Calculated properties

Task: estimate the DFT-PBEsol result for trigonal ScCu3Al2O6 [P-3m1] (remark: without LO-TO splitting).
Answer: highest Γ-point phonon frequency 798 1/cm

Task: estimate the OFR2 result for tetragonal CaAg2Ge2 [I4/mmm] (-2% [110] uniaxial strain).
Answer: V/N 20 Å³/atom
Experimentally, unstrained CaAg2Ge2 (I4/mmm) has a volume of 20.49 Å³/atom (diffraction).

Q: What does DFT-PBEsol give for monoclinic Zn5CdS4Te2 [Cm]?
A: The V/N is 23 Å³/atom.

Q: What does DFT-r2SCAN give for FeCo2In4 [I4/mmm] (remark: doubtful: the run may have ended in a false, metastable or unconverged electronic or spin state)?
A: The density of electronic states g(E) within roughly 0.4 eV on either side of the Fermi level is 0.665 states/eV per atom, the spin polarization P close to the Fermi level is -49.69 % and the highest spin moment of any atom is 2.498 Bohr magnetons.